Computed values

Calculations on 4Hb-TaS2 (P63/mmc) with HSE06+D3(BJ) (remark: without LO-TO splitting) yield a maximum zone-center phonon frequency (no LO-TO splitting) of 417 cm-1. When TaS2 (2H, P63/mmc) is measured, the highest zone-centre phonon is 400 cm⁻¹ (Raman spectroscopy).
With r2SCAN meta-GGA, we obtain for Ga5P4Sb (R3m) (at 3 gigapascals) (remark: without LO-TO splitting) a maximum zone-center phonon frequency (no LO-TO splitting) of 396 cm-1.
With PET-OMat-S (machine-learned potential), we obtain for BaRhCoP2 (I-4m2) (on the lattice of BaRhCoAs2) (remark: without LO-TO splitting) a maximum zone-center phonon frequency (no LO-TO splitting) of 350 cm-1.
Calculations on Zr4P2Se3S (Pm) (-0.75% [100] uniaxial strain) with r2SCAN+D3(BJ) (remark: without LO-TO splitting) yield a maximum zone-center phonon frequency (no LO-TO splitting) of 384 cm-1.
Calculations on PdAuIn2 (P4/mmm) (at 10 gigapascals) with HSE06 hybrid DFT (remark: without LO-TO splitting) yield a maximum zone-center phonon frequency (no LO-TO splitting) of 173 cm-1.
With r2SCAN meta-GGA, we obtain for CaSn2 (P-3m1) (remark: without LO-TO splitting) a maximum zone-center phonon frequency (no LO-TO splitting) of 162 cm-1.
Calculations on Na2Pd3Se4 (Fmmm) with HSE06 hybrid DFT (remark: without LO-TO splitting) yield a maximum zone-center phonon frequency (no LO-TO splitting) of 264 cm-1.
Calculations on MAX-phase Mn2GaC with HSE06 hybrid DFT (remark: without LO-TO splitting) yield a maximum zone-center phonon frequency (no LO-TO splitting) of 572 cm-1.